Simulation summary

Formula	Symmetry	Case	Functional	Remark	Result	expt.
hafnium silicate (HfSiO4)	Cmmm, no. 65	under 1.5 GPa pressure	PBEsol	without LO-TO splitting	highest optical phonon frequency at Γ 860 cm⁻¹	HfSiO4 (I41/amd) at ambient pressure: highest zone-centre phonon = 1018 cm⁻¹ (Raman spectroscopy)
ZnTiI6	R-3	-	PBEsol	-	volume per atom 32.2 Å3/atom	-
TiTaO4	I-4m2, no. 119	-	PW91	doubtful: it includes the strain energy of another functional's geometry	E_form -2.96 eV per atom	-
GaAl2N3	P3m1, no. 156	fixed InAl2N3 cell	PBEsol	without LO-TO splitting	highest optical phonon frequency at Γ 668 cm⁻¹	-
Pb8S6SeTe	R-3m, no. 166	-1.5% axial strain in the [0001] direction	PBE	-	CBM effective mass 0.15 m_0	-
TiTaAl6	P4/mmm, no. 123	-	PBEsol	doubtful: it includes the strain energy of another functional's geometry	E_form -0.37 eV per atom	-
rock-salt lithium chloride	-	under biaxial strain of +2.4% in the (110) plane, other dimensions fixed	rSCAN	-	CBM effective mass 0.47 m_0	-
Li2GeWO6	P4/m, no. 83	-	revPBE	-	E_form -1.84 eV per atom	-